cubic SnCoNb (space group No. 216), +0.75% (001) biaxial strain
functional: DFT-PBEsol
mass per unit volume: 8.699 g/cm3
mean nearest-neighbour distance: 2.560 Å
distance from cobalt to the closest atom in its first coordination shell: 2.560 Å
longest Co–X distance (X = first-shell neighbor): 2.560 Å
ε⊥ (normal to the (001) plane): -0.458 %
measured: unstrained SnCoNb (MgAgAs type, F-43m): density = 8.54 g/cm³ (X-ray density)

Co2NiSi6 (space group Immm)
functional: DFT (LDA)
mean density of states in a window of roughly ±0.2 eV centred on EF: 0.245 states/eV per atom

Cd2SeTe (space group P-4m2)
functional: PBE+D3(BJ)
remark: without LO-TO splitting
highest optical phonon frequency at Γ: 170 cm-1

zinc-blende GaAs (space group F-43m), +1.5% biaxial strain in the (001) plane
functional: bond-order (force field)
remark: without LO-TO splitting
highest optical phonon frequency at Γ: 301 cm-1
measured: unstrained GaAs (F-43m): highest zone-centre phonon = 268.2 cm⁻¹ (far-infrared ellipsometry)

hexagonal Al3Zr2C4 (space group No. 194), shear strain of +1.5% between the [0001] and [11-20] directions
functional: PET-MAD-S 1.6 (machine-learned potential)
E_strained − E_unstrained: 1.376 meV per atom
shear stress σs: 2.431 GPa

CoNi (space group P4/mmm), -0.75% biaxial strain in the (001) plane
functional: DFT-PBEsol
V/N: 10 Å^3/atom

Mg2SnSe6S, sheet
functional: revPBE
remark: doubtful: it includes the strain energy of another functional's geometry
heat of formation: -0.5 eV per atom

C15 CuBe2
functional: DFT (LDA)
mean density of states in a window of roughly ±0.2 eV centred on EF: 0.154 states/eV per atom

orthorhombic Sn3Sr2BaO9 (space group No. 65)
functional: MACE-MPA-0 (machine-learned potential)
bulk modulus B0: 137 GPa

trigonal SiGe3 (space group No. 156), -1.5% (0001) biaxial strain
functional: DFT (r2SCAN)
calculated VBM–CBM gap: 0.5 eV

Sn2Ge2SeTe3, isolated sheet, -0.8% equibiaxial in-plane strain
functional: rev-vdW-DF2
remark: doubtful
CBM depth below vacuum: 3.7 eV

Ga2InN3 (space group R3), +0.8% uniaxial strain along [0001]
functional: GFN1-xTB (tight binding)
V/N: 14 Å^3/atom

tetragonal Li2BaSe2 (space group No. 139)
functional: GW (G₀W₀@PBE)
calculated VBM–CBM gap: 2.9 eV

trigonal Mg2GeO4 (space group No. 164)
functional: DFT (r2SCAN)
remark: without LO-TO splitting
highest optical phonon frequency at Γ: 802 cm-1
measured: Mg2GeO4 (Fd-3m): highest zone-centre phonon = 777 cm⁻¹ (powder, Raman)

orthorhombic SnCsBr3 (space group No. 62)
functional: DFT-PBEsol
calculated VBM–CBM gap: 2.3 eV

tetragonal Zn6K2O7 (space group No. 136), -0.75% (100) biaxial strain
functional: DFT-PBEsol
remark: doubtful: the cell's symmetry or starting geometry may have kept it from a lower structure
electron effective mass: 0.23 m_e